DFT results

crystal & case & functional & result & expt. \\
\hline
CuAl2-type AgIn$_2$ & at 1 GPa & PBE & mean atomic volume 23.3 Å³/atom & AgIn2 (I4/mcm) at ambient pressure: volume 22.17 Å³/atom (diffraction) \\
chalcopyrite-type LiPN$_2$ & - & revPBE & theoretical bandgap 3.92 eV & - \\